Benchmark for K4HgP2 (R-3m)

Lattice constant c: calculated: GGA-PBEsol 26.9 Å; GGA-PBE 27.29 Å; r²SCAN 27.13 Å | experiment: 26.977 Å (single crystal, single-crystal X-ray diffraction)
Highest zone-center phonon (calculated without LO-TO splitting): calculated: r2SCAN+rVV10 335 cm⁻¹; GGA-PBE 311.7 cm⁻¹; GGA-PBEsol 328.4 cm⁻¹; SevenNet-l3i5 (machine-learned potential) 322.4 cm⁻¹; LDA 341.6 cm⁻¹; PET-OMAD-S (machine-learned potential) 327.2 cm⁻¹ | experiment: 341 cm⁻¹ (powder, far-infrared absorption)
Lattice constant a: calculated: r²SCAN 5.654 Å; GGA-PBEsol 5.609 Å; GGA-PBE 5.7 Å | experiment: 5.671 Å (diffraction)